Calculated properties

1. Ba2ZnTeO6 [Fm-3m]: GW (G0W0 from r²SCAN) theoretical least direct gap 3.11 eV, quasiparticle weight at valence top 0.77, quasiparticle weight at conduction bottom 0.83, theoretical band gap with spin-orbit coupling 3.11 eV, theoretical least direct gap with spin-orbit coupling 3.11 eV; vs measured: Ba2ZnTeO6 (12-layer polytype, R-3m): band gap 3.52 eV (powder, UV-visible absorption)
2. CrB4 [Immm]: r2SCAN states at the Fermi level 0.086 per eV per atom